Calculated properties

With DFT (r2SCAN), we obtain for Mg5ZnTeS2Se3 [P1] a mean separation ⟨d⟩ between tellurium and its 4 closest neighbors of 2.736 Å. Calculations on tetragonal ZrTi2CuCd2 [I4/mmm] with hybrid DFT (HSE06) yield a cell volume per atom of 18.5 A^3/atom. With DFT (r2SCAN), we obtain for hexagonal Zn3S2Te [P63mc] a harmonic average of the effective mass of holes over crystal directions of 0.333 m0. With DFT-PBEsol, we obtain for orthorhombic ordered Sc0.25In0.5Al0.25N [Amm2] (under an applied pressure of 10 GPa) a calculated bandgap energy of 1.51 eV. With PET-OMAD-S (machine-learned potential), we obtain for rhombohedral Li4ZnN2 [R-3m] a compression modulus of 68 GPa. Calculations on orthorhombic IrAsTe [Pmn21] with SevenNet-0 (machine-learned potential) yield a frequency of the lowest Γ-point optical mode (negative values denote imaginary frequencies) of 49.15 cm⁻¹. Calculations on orthorhombic Ni2Al [Cmc21] (under an applied pressure of 10 GPa) with DFT (r2SCAN) yield a cell volume per atom of 11.1 A^3/atom. Calculations on cubic Nb6BiSb [Pm-3] with hybrid DFT (HSE06) yield an electronic density of states near the Fermi level (within about 0.4 eV) of 0.335 states/eV per atom. Calculations on triclinic W3Te4S2 [P1] with optPBE-vdW yield a highest Γ-point phonon frequency of the simulation cell of 361.1 cm⁻¹ and an excess enthalpy over a mechanical mixture of R3m WS2 and R3m WTe2 of 16.50 meV per atom. Calculations on BaPH [R3m] with GLLB-SC yield an electron effective mass m* of 0.48 m0. Calculations on rhombohedral ordered Mg0.25Hg0.75Se0.25Te0.75 [R3m] (-1.6% (0001) biaxial strain) with DFT (r2SCAN) yield a strain energy of 3.990 meV per atom and a mean biaxial stress (tension positive) of -1.200 GPa. Calculations on LaY2LuO6 [P3m1] with DFT (r2SCAN) yield an E_f of -3.75 eV atom⁻¹. With DFT (r2SCAN), we obtain for cubic Ba2TiNbO6 [Fm-3m] an electron-phonon interaction constant lambda of 0.203 and an electronic mean free path at T = 300 K of 11.24 nm. Experiment gives unstrained GeO2 (rutile, P42/mnm) a band gap of 4.68 eV (10 K, optical absorption). Calculations on α-PbO2-type GeO2 [Pbcn] (+3% shear strain between [010] and [100]) with DFT (LDA) yield a calculated smallest direct gap of 1.818 eV. Calculations on Nb4C2SeSTe2 [Cm] with HSE06+D3(BJ) yield a cell volume per atom of 16.7 A^3/atom. With DFT (LDA), we obtain for tetragonal CaCu2In [P4/mmm] a calculated bandgap energy of 0.00 eV. Calculations on Pd4AlGa3 [Im-3m] with r²SCAN+rVV10 yield an E_f of -0.65 eV atom⁻¹. When BeO (bromellite, wurtzite, P63mc) is measured, the bulk modulus is 212 GPa (assuming K' = 4). Calculations on zinc-blende beryllia with AFQMC yield a compression modulus of 227 GPa. With DFT (r2SCAN), we obtain for triclinic ordered CdSi0.5Ge0.5P0.5As1.5 [P1] (lattice fixed to that of Zn2SiGePAs3) (remark: without LO-TO splitting) a highest phonon wavenumber at q = 0 (without LO–TO splitting) of 509 cm⁻¹. With GFN1-xTB (tight binding), we obtain for 2H-silicon carbide (+2.4% biaxial strain parallel to (11-20), zero out-of-plane strain) a strain energy of 19.77 meV per atom and a mean biaxial stress (tension positive) of 11.11 GPa. With DFT-PBEsol, we obtain for Ba2TiPbO6 [Amm2] a Voigt–Reuss–Hill shear modulus of 65.91 GPa, a Young's modulus E in the Hill approximation of 165.3 GPa, an isotropic Poisson ratio (VRH) of 0.254, an aggregate compressional wave velocity VP of 5.262 km/s and a shear sound speed (polycrystalline) of 3.022 km/s. Calculations on tetragonal Ba4SbTe2I [I4/mmm] with r²SCAN+D3(BJ) (remark: doubtful) yield a static dielectric constant κ of 12.3. In the lab, unstrained CuSbS2 (Pnma) shows a volume of 20.70 Å³/atom (diffraction). Calculations on chalcostibite copper antimony disulfide [Pnma] (-2.4% (100) biaxial strain) with DFT-PBEsol yield a cell volume per atom of 19.4 A^3/atom. Calculations on orthorhombic SnPtS2Se2 [Imm2] with DFT (r2SCAN) yield an electron effective mass m* of 0.41 m0. Calculations on cubic AgCuSb [F-43m] with DFT (r2SCAN) yield an E_f of 0.24 eV atom⁻¹. Calculations on tetragonal Tl4H3F [I4/mmm] (lattice fixed to that of K4H3F) with WC yield an electronic density of states near the Fermi level (within about 0.2 eV) of 0.163 states/eV per atom. Calculations on orthorhombic ordered AlP0.5As0.25Sb0.25 [Amm2] with DFT (LDA) yield a harmonic average of the effective mass of holes over crystal directions of 0.262 m0. Calculations on monoclinic VIr2Ni2 [C2/m] with hybrid DFT (HSE06) yield a cell volume per atom of 12.3 A^3/atom. With rev-vdW-DF2, we obtain for In4GaP5 [I-4] (remark: doubtful: the result may have an error that comes from the set-up or the analysis) a frequency of the lowest Γ-point optical mode (negative values denote imaginary frequencies) of -96.47 cm⁻¹. Calculations on chalcopyrite BeSiAs2 with DFT-PBEsol (remark: without LO-TO splitting) yield a highest phonon wavenumber at q = 0 (without LO–TO splitting) of 559 cm⁻¹. Calculations on rhombohedral SrPtGa2 [R-3m] with hybrid DFT (HSE06) yield an E_f of -0.74 eV atom⁻¹. Calculations on tetragonal TaRh2Ru [P4/mmm] with PET-OMat-S (machine-learned potential) yield an E_f of -0.47 eV atom⁻¹.